Formula & Symmetry & Case & Theory & Result & experiment \\
\hline
geikielite (MgTiO$_{3}$) & - & uniaxially strained by -1.5% along [0001] & PBEsol & V/N 10.1 Å³ per atom & unstrained MgTiO3 (R-3): volume = 10.25 Å³/atom (diffraction) \\
La$_{2}$NCl & R-3m, #166 & - & LAK & E$_{form}$ -1.86 eV atom⁻¹ & - \\
LaGaAl & P6$_{3}$/mmc, #194 & - & optPBE-vdW & lowest zone-centre optic mode frequency (negative when imaginary) 50.57 cm^-1 & - \\
Ti$_{5}$Ir & Cmmm, #65 & - & PBEsol & lowest zone-centre optic mode frequency (negative when imaginary) 99.08 cm^-1 & - \\
AsTeF & P6$_{3}$mc, #186 & - & r2SCAN & crystallographic density D$_{x}$ 5.495 g/cm3; mean nearest-neighbour distance 2.528 Å; cell parameter a 3.805 Å; lattice constant c 10.68 Å; average As-site bond length (3 nearest neighbors) 2.431 Å & - \\
ZnCN$_{2}$ & R-3m, #166 & - & r2SCAN & cell parameter a 3.238 Å; lattice constant c 14.00 Å; crystallographic density D$_{x}$ 4.131 g/cm3; mean nearest-neighbour distance 1.462 Å; mean interatomic distance between zinc and its 6 nearest neighbouring atoms 2.173 Å & - \\
Sc$_{2}$InAlN$_{4}$ & Pm, #6 & ε = +2% along [010], all other strain components zero & r2SCAN & lowest zone-centre optic mode frequency (negative when imaginary) 122.6 cm^-1; mean high-frequency relative permittivity 5.932; n$_{avg}$ (long-wavelength limit, mean over directions) 2.436 & - \\
SnZnNa$_{2}$STe$_{3}$ & Cm & - & optB88-vdW & computed energy band gap 0.00 eV & - \\